Crystal & Symmetry & System & Functional & Remark & Result & measured \\
\hline
VCuCd2 & P4/mmm & - & PET-OMat-S (machine-learned potential) & not the ground state & C$_{44}$ 47.00 GPa; Poisson's ratio (Voigt–Reuss–Hill average) 0.312; speed of sound (longitudinal, polycrystalline) 3.841 km/s; S-wave velocity of the polycrystalline material 2.006 km/s; Θ$_{D}$ (elastic) 257.3 K & - \\
Bi$_{2}$OPb$_{5}$Se & P4/mmm & - & r²SCAN & - & compression modulus 50 GPa & - \\
rubidium chromium sulfide RbCr$_{5}$S$_{8}$ & C2/m & ε$_{biax}$ = +0.5% in the (001) plane & PET-OMat-S (machine-learned potential) & - & V/N 19.3 Å3/atom & unstrained RbCr5S8 (C2/m): volume 18.40 Å³/atom (diffraction) \\
intermetallic MnCoAl$_{2}$ & P4/mmm & using the MnCoZn$_{2}$ cell parameters & rVV10 & - & density of electronic states g(E) within roughly 0.2 eV on either side of the Fermi level 0.678 states/eV per atom; average Fermi velocity 4.285 10⁵ m/s; spin polarization around the Fermi energy -46.14 %; maximum local spin moment 2.606 Bohr magnetons; MAE per atom (> 0 for easy axis) 0.044 meV/atom; magneto-crystalline anisotropy energy (MAE) per volume (positive values favour an easy axis) 0.545 MJ/m³ & - \\
ordered CuAl$_{0.25}$Ga$_{0.75}$Te$_{2}$ & P1 & - & GGA-PBEsol & doubtful: the gap is so narrow that the bands may be inverted & average electron effective mass 0.13 m0 & - \\
CN$_{2}$Si & Pmn2$_{1}$ & - & rev-vdW-DF2 & - & V/N 9.0 Å3/atom & - \\
sodium thallium indium bromide Na$_{2}$TlInBr$_{4}$ & Imma & - & r²SCAN & - & V/N 31.4 Å3/atom & - \\
Gd3SbO3 & C2/m & - & GGA-PBEsol & not the ground state & magnetic moment 2.99 μB/atom & - \\
barium nickel oxide Ba$_{3}$Ni$_{2}$O$_{5}$ & Cmmm & - & PBEsol+DMFT & - & max. long-lived d moment (PM state) 1.791 Bohr magnetons; max. instantaneous d moment 1.855 Bohr magnetons & - \\
PtS & P42/m & +2% biaxial strain in the (100) plane & HSE & - & calculated E$_{g}$ 1.04 eV & unstrained PtS (P42/mmc): band gap 0.64 eV (thermal gap) \\
europium tin zinc telluride Eu$_{3}$SnZnTe$_{5}$ & R3m & ε$_{biax}$ = +1.5% in the (0001) plane & HSE & - & maximum local spin moment 6.971 Bohr magnetons & - \\
PbZrO3 & Amm2 & - & TASK & - & median of the optical transition energies 8.077 eV & - \\
Rb3TaTe4 & I-43m & +3.6% biaxial strain in the (001) plane & r²SCAN+rVV10 & - & hole effective mass m$_{h}$* harmonically averaged over directions 0.929 m0 & - \\
W3Pd2 & I4/mmm & on the lattice of Nb3Pd2 & HSE & doubtful: the k-mesh, or the interpolation on it, may be too coarse & density of electronic states g(E) within roughly 0.2 eV on either side of the Fermi level 0.587 states/eV per atom & - \\
NbSe$_{2}$Te$_{2}$Zr & P$\bar{3}$m1 & using the ZrTiSe$_{2}$Te$_{2}$ cell parameters & r²SCAN+rVV10 & - & average distance from each atom to its closest neighbor 2.762 Å; mean bond length between the Nb site and its 6 nearest neighbours 2.655 Å & - \\
Au4CuGa & Cmmm & - & GGA-PBEsol & - & density of electronic states g(E) within roughly 0.2 eV on either side of the Fermi level 0.326 states/eV per atom; polycrystalline shear modulus in the Voigt-Reuss-Hill approximation 24.07 GPa; polycrystalline Young's modulus (Hill) 68.74 GPa; Poisson's ratio (Voigt–Reuss–Hill average) 0.428; speed of sound (longitudinal, polycrystalline) 3.438 km/s; S-wave velocity of the polycrystalline material 1.219 km/s & - \\
C$_{8}$H$_{18}$As$_{2}$O$_{4}$ & C2/m & under an applied pressure of 1 GPa & HSE06+D3 & doubtful & average electron effective mass 3.18 m0 & - \\
Cu2ZnSiSe4 & Pmn21 & +2% biaxial strain in the (010) plane & HSE & - & a 7.925 Å; lattice parameter b 6.723 Å; c 6.610 Å; theoretical density 5.059 g/cm3; average distance from each atom to its closest neighbor 2.355 Å; minimum first-shell distance around Zn 2.459 Å & Cu2ZnSiSe4 (Pmn21): a = 7.83, b = 6.737, c = 6.449 Å (295 K, X-ray powder diffraction, on the paper's own axes); unstrained Cu2ZnSiSe4 (orthorhombic wurtz-stannite, Pmn21): density 5.25 g/cm³ (calculated from X-ray cell) \\
Ag$_{2}$GeHgSSe$_{3}$ & Cm & - & HSE & - & calculated E$_{g}$ 0.73 eV & - \\
RbCaVI2Cl4 & C2 & spins alternating (010) planes & GGA-PBEsol & - & maximum local spin moment 1.845 Bohr magnetons; energy relative to the solution obtained from ferromagnetic initial spins 9.79 meV per V atom & - \\
TiAuNiGa & F-43m & - & vdW-DF3-opt1 & - & density of electronic states g(E) within roughly 0.2 eV on either side of the Fermi level 0.610 states/eV per atom; average Fermi velocity 3.970 10⁵ m/s & - \\
Zr3S2Se2Te2 & P-3m1 & +1% biaxial strain in the (0001) plane & rev-vdW-DF2 & - & V/N 26.3 Å3/atom & - \\
C$_{14}$H$_{12}$CoN$_{2}$O$_{10}$ & P$\bar{1}$ & under an applied pressure of 2 GPa & mTASK & - & magnetic moment 0.08 μB/atom & - \\
C$_{4}$Hf$_{2}$SiZr & R3m & - & PET-OMat-S (machine-learned potential) & - & formation enthalpy -0.45 eV per atom & - \\